We ran r²SCAN+SOC on orthorhombic Ti3Sn and found that its formation energy per atom is -0.34 eV/atom.
When ordered La2GaAl2Sn0.5Ge0.5 (space group Imm2) is calculated with DFT (PBEsol), the density of states N(E) averaged over approximately EF ± 0.4 eV is 0.514 states/eV per atom and the maximum phonon frequency at Γ (simulation cell) is 357.6 cm⁻¹.
We ran hybrid DFT (HSE06) on Ag1 F5 Ga1 Rb1 (space group Pmmm) (keeping the RbKGaF5 lattice) and found that its theoretical Eg^dir is 5.225 eV.
When Ir2In2Al (space group C2/m) is calculated with DFT (r2SCAN), the lattice constant a is 6.833 Å, the unit cell dimension b is 8.094 Å, the c lattice constant is 3.917 Å, the theoretical density is 11.99 g/cm³, the ⟨dNN⟩ is 2.604 Å and the mean interatomic distance between aluminum and its 4 nearest neighbouring atoms is 2.461 Å.
When ordered Ga0.5Sc0.5YN2 (space group Cm) is calculated with PET-OMAD-S (machine-learned potential), the formation energy per atom is -1.41 eV/atom.
We ran DFT (LDA) on Zr6Ta3Ir2Rh (space group Cmmm) (+0.75% biaxial strain in the (100) plane) and found that its density of states N(E) averaged over approximately EF ± 0.4 eV is 0.903 states/eV per atom.
When Pt1 Si1 (space group Pm-3m) is calculated with DFT (r2SCAN), the theoretical density is 12.99 g/cm³, the ⟨dNN⟩ is 2.646 Å, the lattice constant a is 3.056 Å and the mean Pt-site bond distance (CN = 8) is 2.646 Å. In experiments on Pt1 Si1 (MnP type, Pnma), the density is 12.394 g/cm³ (X-ray density).
We ran PET-OMAD-S (machine-learned potential) on Al2 Ga1 N1 P2 (space group P3m1) ((0001)-plane biaxial strain: -1%) and found that its strain energy is 2.094 meV per atom and its average in-plane normal stress (+ tensile, − compressive) is -2.026 GPa.
When Pt1 S6 Sn1 Zr1 (space group Cm) is calculated with optPBE-vdW, the average volume per atom is 22.4 A^3/atom.
When Au1 Ti3 (space group P4/mmm) is calculated with LDA (VWN), the theoretical bandgap energy is 0.00 eV. Measurements on Au1 Ti3 (A15, Pm-3n) find a band gap of 0 eV (a metal, no gap).
When CaMg5P4 (space group P-3m1) (+0.8% biaxial strain in the (0001) plane) is calculated with hybrid DFT (HSE06), the lowest zone-center optical phonon frequency (negative if imaginary) is 87.09 cm⁻¹.
When ordered Hf0.25Zr0.5Ti0.25O2 (space group Pm) (under 1.5 GPa) is calculated with DFT (PBEsol), the first-shell Hf bond distance (max.) is 2.094 Å and the volumetric strain is -1.212 %.
We ran DFT (LDA) on MgB2GeO6 (space group R-3) and found that its elastic Debye temperature θD is 818.1 K.
We ran mTASK on K2 Pt3 Te4 (space group Fmmm) and found that its theoretical bandgap energy is 1.27 eV.
We ran PET-MAD-S 1.6+D3(BJ) (machine-learned potential) on Hg1 Te1 (space group P4_2/mnm) (remark: without LO-TO splitting) and found that its highest optical phonon frequency at Γ is 146 cm⁻¹. In experiments on Hg1 Te1 (zinc blende, F-43m), the highest zone-centre phonon is 116 cm⁻¹ (film, 1.5 K, resonant Raman scattering).
When MgCd2HgTe4 (space group P3m1) is calculated with HISS+SOC, the CBM effective mass is 0.10 m₀.
We ran N12 on chalcopyrite AgGaS2 (uniaxial strain ε = +1.5% along [001]) and found that its average volume per atom is 21.1 A^3/atom. In the lab, unstrained AgGaS2 (I-42d) shows a volume of 21.30 Å³/atom (diffraction).
When ordered GdP0.75Sb0.25 (space group Cmmm) is calculated with DFT (PBEsol) (remark: without LO-TO splitting), the highest optical phonon frequency at Γ is 280 cm⁻¹.
We ran DFT (r2SCAN) on antifluorite Li2Te (space group Fm-3m) and found that its maximum phonon frequency at Γ (simulation cell) is 400.0 cm⁻¹.
When NiSiP2 (space group P-4m2) is calculated with PET-OMat-S (machine-learned potential), the average volume per atom is 17.0 A^3/atom.
We ran hybrid DFT (HSE06) on Mo1 Ti5 (space group P4/mmm) and found that its density of states N(E) averaged over approximately EF ± 0.2 eV is 1.251 states/eV per atom.
When tetragonal GeAs is calculated with DFT (PBEsol) (remark: without LO-TO splitting), the highest optical phonon frequency at Γ is 225 cm⁻¹. In experiments on GeAs (C2/m), the highest zone-centre phonon is 308 cm⁻¹ (single crystal, polarized Raman).
When Ag1 K1 Po1 (space group P4/nmm) is calculated with PBEsol+D3(BJ)-ATM+SOC, the theoretical bandgap energy is 0.00 eV.
We ran DFT (r2SCAN) on Ag5 Hf1 (space group P4/mmm) ((001)-plane biaxial strain: +1%) and found that its lowest zone-center optical phonon frequency (negative if imaginary) is 55.27 cm⁻¹.